{"compound": "CuSnO2", "space_group": "P4mm", "method": "rev-vdW-DF2", "remark": "doubtful", "density of states N(E) averaged over approximately E_F ± 0.4 eV [states/eV per atom]": 0.382}
{"compound": "Sr2NF", "space_group": "R-3m", "method": "SevenNet-l3i5+D3(BJ) (machine-learned potential)", "volume [Å³/atom]": 18.7}
{"compound": "Be2MgAs2(11-20) surface", "space_group": "P-3m1, trigonal", "system": "11.3 Å slab", "method": "LAK", "ionisation energy [eV]": 4.71}
{"compound": "NiAs-type SnIr(10-10) surface", "space_group": "P63/mmc, hexagonal", "system": "3.5 Å slab", "method": "r2SCAN", "density of states N(E) averaged over approximately E_F ± 0.2 eV [states/eV per atom]": 1.006}
{"compound": "C15 ScAl2", "space_group": "Fd-3m", "method": "PBE", "density of states N(E) averaged over approximately E_F ± 0.4 eV [states/eV per atom]": 0.541}
{"compound": "CdZnO2", "space_group": "R3m", "system": "(11-20) surface, 6.7 Å film", "method": "PBE+D3(BJ)", "ionisation energy [eV]": 5.66}
{"compound": "Pb4InTe5", "space_group": "I4/mmm, tetragonal", "method": "PET-MAD-S 1.6 (machine-learned potential)", "heat of formation [eV per atom]": -0.49}
{"compound": "Hf2SnS6", "system": "neutral Sn-on-S antisite (next to 2 Hf and 1 Sn) in a sheet, 27-atom cell", "method": "PBEsol", "remark": "doubtful: the k-points may have missed a band edge, or a crossing of bands", "ionisation energy [eV]": 5.51}
{"compound": "AlSc5N6(100) surface", "space_group": "C2/m, monoclinic", "system": "6.6 Å slab", "method": "HSE06+D3(BJ)", "computed band gap [eV]": 1.54}
{"compound": "Al3Ga2InP6", "space_group": "P31m, trigonal", "method": "LDA", "bulk modulus K [GPa]": 86}
{"compound": "As2Se2S", "system": "sheet", "method": "PBE", "alloy formation energy referenced to the corresponding As2Se3 and As2S3 sheets [meV per atom]": -3.018}
{"compound": "LiCl", "space_group": "I4/mmm, tetragonal", "method": "PBE", "lattice constant a [Å]": 3.638, "length of lattice vector c [Å]": 5.144, "crystallographic density D_x [g/cm^3]": 2.068, "⟨d_NN⟩ [Å]": 2.572, "average bond length from Li to its 6 closest atoms [Å]": 2.572, "observed": "LiCl (Fm-3m): density 2.07 g/cm³ (theoretical density)"}
{"compound": "SnAgNa2(10-10) surface", "space_group": "P63/mmc, hexagonal", "system": "4.2 Å slab", "method": "WC", "WF [eV]": 2.43}
{"compound": "OsRb2Br6(111) surface", "space_group": "Fm-3m, cubic", "system": "6.0 Å slab", "method": "PBEsol", "density of states N(E) averaged over approximately E_F ± 0.2 eV [states/eV per atom]": 0.625, "spin polarization ratio near the Fermi energy [%]": -99.85, "largest single-site spin moment (m_max) [Bohr magnetons]": 1.170}
{"compound": "PtZrS2Se2", "space_group": "Pm, monoclinic", "system": "nanosheet, layer number N = 1", "method": "rev-vdW-DF2", "remark": "doubtful", "ionisation energy [eV]": 6.01}
{"compound": "ZnMg2Cd3Te6", "space_group": "P31m, trigonal", "method": "PBEsol", "remark": "doubtful", "mean electronic dielectric constant ε_∞": 7.432, "mean long-wavelength refractive index": 2.726}
{"compound": "HfSiSe", "space_group": "P4/nmm, tetragonal", "system": "neutral Si antisite on the Se site (SiSe), (001)-oriented, in-plane biaxial strain of -1%, supercell size 24 atoms", "method": "LDA", "computed HOMO-LUMO gap [eV]": 0.000}
{"compound": "β-InSe", "system": "nanosheet, layer number N = 1", "method": "LDA", "cleaving energy [J/m^2]": 0.16}
{"compound": "Pd3Ir", "space_group": "P-3m1, trigonal", "method": "PET-OMat-S (machine-learned potential)", "lowest optical-branch frequency at the BZ center (negative for an imaginary mode) [cm^-1]": 56.44}
{"compound": "AlB2-type YB2", "space_group": "P6/mmm", "system": "C substituting for B, under -1% of biaxial strain in the (0001) plane, 1 in 16", "method": "PBE", "substitution energy E_sub [eV]": 0.50}
{"compound": "LuF3", "space_group": "P-3m1, trigonal", "system": "substitutional Cd impurity at the Lu site (CdLu), doped at 1 in 9, biaxially strained by +1.2% in the (0001) plane", "method": "PBE", "largest single-site spin moment (m_max) [Bohr magnetons]": 0.078}
{"compound": "AlGaNP(11-20) surface", "space_group": "P3m1, trigonal", "system": "7.1 Å slab", "method": "LDA", "ionisation energy [eV]": 5.58}
{"compound": "PtCoO2", "space_group": "R-3m", "system": "neutral Co-on-Pt antisite, 28-atom cell", "method": "PBE", "density of states N(E) averaged over approximately E_F ± 0.4 eV [states/eV per atom]": 0.303, "spin polarization ratio near the Fermi energy [%]": -18.71, "cell spin magnetic moment [Bohr magnetons]": 0.948, "largest single-site spin moment (m_max) [Bohr magnetons]": 0.919}
{"compound": "L12 Pb3La", "space_group": "Pm-3m, cubic", "method": "vdW-DF", "density of states N(E) averaged over approximately E_F ± 0.4 eV [states/eV per atom]": 0.632}
{"compound": "W2SSe3", "space_group": "C2/m, monoclinic", "method": "HSE06@PBE", "computed band gap [eV]": 1.36}
{"compound": "CsCl-type RuSi(110) surface", "space_group": "Pm-3m, cubic", "system": "8.2 Å slab", "method": "r2SCAN", "remark": "doubtful", "density of states N(E) averaged over approximately E_F ± 0.2 eV [states/eV per atom]": 0.407}
{"compound": "Heusler ZnCo2Ge(110) surface", "system": "4.0 Å slab", "method": "PBEsol", "computed band gap [eV]": 0.00}
{"compound": "Ge4Si(100) surface", "space_group": "C2/m, monoclinic", "system": "5.7 Å thick hydrogen-passivated film", "method": "HSE06@PBE", "computed min. direct gap [eV]": 2.500, "observed": "Si0.2Ge0.8 (hexagonal (lonsdaleite, 2H) random alloy, P63/mmc): band gap 0.57 eV (nanostructure, 4 K, photoluminescence)"}
{"compound": "rock-salt TiN(001) surface", "space_group": "Fm-3m, cubic", "system": "14.7 Å slab", "method": "PBE", "density of states N(E) averaged over approximately E_F ± 0.2 eV [states/eV per atom]": 0.445}
{"compound": "Lu", "space_group": "P63/mmc", "system": "(11-20) surface, 6.9 Å film", "method": "PBEsol", "density of states N(E) averaged over approximately E_F ± 0.2 eV [states/eV per atom]": 1.663}
{"compound": "chalcopyrite MgSiAs2(110) surface", "system": "12.6 Å slab", "method": "r2SCAN", "ionisation energy [eV]": 5.49}
{"compound": "TiSSe", "space_group": "P-3m1, trigonal", "system": "nanosheet, layer number N = 1", "method": "PBE+D3(BJ)", "computed band gap [eV]": 0.48}